TiMn$_2$ in P6$_3$/mmc, biaxially strained by +1% in the (0001) plane
functional: PET-OMat-S (machine-learned potential)
volume: 12.7 Å³/atom
experiment: unstrained TiMn2 (P63/mmc): volume = 13.38 Å³/atom (diffraction)